crystal	space group	case	functional	remark	result	measured
CoRh	P4/mmm, #123	under 6 GPa pressure	RPBE	-	density of states within about 0.2 eV of the Fermi level 1.253 states/eV per atom; spin polarisation near the Fermi level -30.12 %; largest spin moment on one atom 1.766 μB	-
tantalum disulfide	-	atomically thin sheet	CHGNet 0.3.0 (machine-learned potential)	without LO-TO splitting	highest zone-center phonon 336 cm-1	-
ScInYGaN4	P2/m, #10	+0.8% strain applied along the [100] axis	DFT-PBEsol	-	energy relative to the unstrained cell 0.563 meV/atom; uniaxial stress, positive in tension 2.093 GPa	-
TiSnSi2O8	C2	-	DFT-PBEsol	doubtful: the cells may differ in a second way, such as a distortion that only some of them made, so their differences needn't come from the stated change	volume 19 Å³/atom	-
Mn6ZnSnC2	P4/mmm, #123	-	PW91	-	density of states within about 0.2 eV of the Fermi level 0.818 states/eV per atom; spin polarisation near the Fermi level -37.50 %; largest spin moment on one atom 1.667 μB	-
Ru	Fm-3m	-	DFT-r2SCAN	-	elastic constant C44 263.5 GPa; Poisson's ratio (Hill average) 0.252; longitudinal speed of sound in a polycrystal 6.967 km/s; transverse speed of sound in a polycrystal 4.009 km/s; elastic Debye temperature 555.3 K	Ru (P63/mmc): longitudinal speed of sound 6530 m/s; Ru (hcp, P63/mmc): Poisson's ratio 0.25, transverse speed of sound 3740 m/s; Ru (hexagonal, P63/mmc): Debye temperature 600 K (approximate)
ZrV4N5	Immm, #71	-1.2% strain applied along the [100] axis	DFT-r2SCAN	-	longest distance from N to its first shell of neighbours 2.242 Å; mean transverse strain 0.307 %	-
Lu3Al5VO14	P321, #150	-	PBE+U	-	formation energy -3.5 eV/atom	-
B2 NiAl	Pm-3m	-3% biaxial strain in the (110) plane	DFT-PBEsol	-	density of states within about 0.2 eV of the Fermi level 0.397 states/eV per atom; mean Fermi velocity 7.209 10⁵ m/s; energy relative to the unstrained cell 27.30 meV/atom; mean in-plane stress, positive in tension -13.00 GPa	-
TaTi2C2N	P-3m1	-	PW91	-	density of states within about 0.2 eV of the Fermi level 0.354 states/eV per atom	-
PtNiSi2	Pmn21	-	DFT-PBEsol	-	lattice constant a 3.499 Å; lattice constant b 5.340 Å; lattice constant c 5.754 Å; density 9.572 g/cm³; mean distance to the nearest neighbour 2.345 Å; shortest distance from Ni to its first shell of neighbours 2.348 Å	-
hcp cadmium	-	(10-10) biaxial strain, ε∥ = -4.5%, ε⊥ = 0	CHGNet 0.3.0 (machine-learned potential)	-	lowest optical phonon at the zone centre (negative if imaginary) 16.70 cm⁻¹	-
GaAlO3	R3c, #161	(0001) biaxial strain, ε∥ = +1%, ε⊥ = 0	DFT-PBE	-	calculated smallest direct gap 4.146 eV	GaAlO3 (alloy, R-3c): band gap 6.45 eV (film, XPS energy-loss onset)
wurtzite SiGe	-	biaxial ε∥ = -0.8%, (0001) plane	DFT-PBE	-	calculated smallest direct gap 0.500 eV	-
In2GaAlO6	Cm, #8	-	DFT-PBEsol	-	shortest distance from Ga to its first shell of neighbours 1.927 Å; longest distance from Ga to its first shell of neighbours 2.106 Å	-
Hf3GeO8	Cm, #8	-	DFT-PBEsol	doubtful	formation energy -3.1 eV/atom	-
CoCu3Al8	C2, #5	(001) biaxial strain, ε∥ = +1.5%, ε⊥ = 0	DFT-PBEsol	-	mean distance to the nearest neighbour 2.469 Å; shortest distance from Al to its first shell of neighbours 2.467 Å; longest distance from Al to its first shell of neighbours 3.211 Å	-
TiSiCSn	P3m1	-	MS2	-	magnetic moment 0.1 μB/atom	-
Zr3TiSe8	Pmm2	-	PBE+D3(BJ)	-	lattice constant a 3.683 Å; lattice constant b 10.62 Å; lattice constant c 7.654 Å; density 5.288 g/cm³; mean distance to the nearest neighbour 2.563 Å	-
AgCu5Sn2	Pm, #6	-	DFT-PBE	-	density of states within about 0.2 eV of the Fermi level 0.286 states/eV per atom	-
RuCoNiSi6	I4mm, #107	-	PET-OMat-S (machine-learned potential)	-	lowest optical phonon at the zone centre (negative if imaginary) 117.2 cm⁻¹	-
Sn2SrCaTi4O12	I4/mmm, #139	-	DFT (LDA)	-	volume 11 Å³/atom	-
WMoO6	P4/mmm, #123	-	PET-MAD-S 1.6 (machine-learned potential)	-	elastic constant C44 63.24 GPa	-
BaHg2SnO5	P3m1, #156	-	LAK	doubtful	density of states within about 0.2 eV of the Fermi level 0.050 states/eV per atom	-
zinc-blende GeC	F-43m	-	DFT (LDA)	-	electron effective mass 0.33 m_e	-
Na2CuF4	P2_1/c, #14	+3% strain applied along the [010] axis	DFT-PBE	-	magnetic moment 0.1 μB/atom	-
CrSe	P63mc	-	PET-OMat-S (machine-learned potential)	-	energy relative to the NiAs type structure 112.3 meV/atom	-
NaTlCl3	Fm-3m, #225	-	DFT-r2SCAN	-	calculated band gap 1.1 eV	-
ScAl3O6	R3, #146	biaxial ε∥ = -0.5%, (0001) plane	rigid-ion Morse (force field)	-	energy relative to the unstrained cell 0.772 meV/atom; mean in-plane stress, positive in tension -2.688 GPa	-
Ba4RuCrO8	P4/mmm, #123	-	PBE+U	-	formation energy -2.6 eV/atom	-
TaNiGe2Si2	C2, #5	under 5 GPa pressure	WC	-	density of states within about 0.2 eV of the Fermi level 0.624 states/eV per atom	-
FePdSi4	R-3m, #166	biaxial ε∥ = -2.25%, (0001) plane	DFT-r2SCAN	doubtful	energy relative to the unstrained cell 15.11 meV/atom	-